DFT results

HSE06@PBE predicts that In3GaTeSe3 (space group Cm) (+2% uniaxial strain along [001], other dimensions held) has a calculated E_g^dir of 0.703 eV.

HSE06@PBE predicts that HfZr2SiO8 (space group I-4) (at 20 GPa) has a calculated E_g^dir of 6.492 eV.

DFT-PBE predicts that ZnSiO3 (space group R32, #155) has a calculated E_g^dir of 3.543 eV.

r2SCAN+rVV10 gives a 2D sheet of WTe2 (in-plane uniaxial ε = -0.8%, ⊥ shortest lattice translation) a calculated E_g^dir of 1.201 eV.

HSE06@PBE gives Ga3Al3NAs5 (space group Pmm2) (-1.6% biaxial strain in the (001) plane) a calculated E_g^dir of 1.108 eV.

HSE06+D3(BJ) gives a 2D sheet of BiSbN2F2 (in the BiAsN2F2 lattice) a calculated E_g^dir of 3.064 eV.

GW (G0W0@PBE) gives Cd2ZnS2Se (space group P3m1) a calculated E_g^dir of 1.734 eV.

DFT-HSE06 predicts that Ga7P2As5 (space group R3m, #160) has a calculated E_g^dir of 1.646 eV.

DFT-PBE predicts that Al3ScO6 (space group R3, #146) has a calculated E_g^dir of 5.282 eV.

DFT (LDA) gives Ti2LaLiO6 (space group I-42m, #121) (external pressure of 3 GPa) a calculated E_g^dir of 2.096 eV.

DFT-r2SCAN gives SnZnGe2N4 (space group Cm) a calculated E_g^dir of 1.071 eV.

DFT-HSE06 gives Ti2PbBaO6 (space group Pmm2, #25) (in the BaPbZr2O6 lattice) a calculated E_g^dir of 3.213 eV.

HSEsol predicts that In2Ag2GeS6 (space group Cc, #9) (shear strain of +2.25% between the [010] and [001] directions) has a calculated E_g^dir of 1.844 eV. Experiment gives unstrained In2Ag2GeS6 (Cc) an optical gap of 2.0 eV (single crystal, 200 K).

PBE+U predicts that GeHfO3 (space group Amm2, #38) has a calculated E_g^dir of 3.016 eV.

DFT-HSE06 gives Si2GeO6 (space group C2, #5) (-1% biaxial strain parallel to (001)) a calculated E_g^dir of 6.673 eV.

r2SCAN+D3(BJ) gives rock-salt NaBr (space group Fm-3m) a calculated E_g^dir of 5.082 eV. As measured, it has a band gap of 7.4 eV.

PW91 gives Ga4P3As (space group P3m1, #156) a calculated E_g^dir of 0.921 eV.

HSE06@PBE predicts that SnHfPb2O6 (space group Pmm2, #25) (+0.8% uniaxial deformation along [100]) has a calculated E_g^dir of 3.728 eV.

GW (G0W0@PBE) gives HfSnO4 (space group Cmmm, #65) a calculated E_g^dir of 4.027 eV.

optB88-vdW gives Sn2SSe (space group Pmn21) (-2% biaxial strain in the (010) plane) a calculated E_g^dir of 0.750 eV.

B3LYP predicts that cubic TiBaO3 (space group Pm-3m, #221) (-1.2% biaxial strain parallel to (001)) has a calculated E_g^dir of 3.445 eV. In the lab, unstrained TiBaO3 (Pm-3m) shows a band gap of 3.41 eV (thermal gap from high-temperature equilibrium conductivity (above 600 C), conductivity minimum vs PO2).

DFT-PBEsol gives rocksalt CsCl (space group Fm-3m, #225) (external pressure of 3 GPa) a calculated E_g^dir of 4.957 eV. In the lab, CsCl (CsCl type, Pm-3m) at ambient pressure shows a band gap of 8.3 eV (mostly low-temperature values).

DFT-HSE06 predicts that SnGeSi6 (space group R3m, #160) (external pressure of 2 GPa) has a calculated E_g^dir of 0.799 eV.

DFT (LDA) gives tausonite (TiSrO3) a calculated E_g^dir of 2.176 eV. Experimentally, it has a smallest direct gap of 3.77 eV (cubic perovskite, single crystal, 300 K, spectroscopic ellipsometry).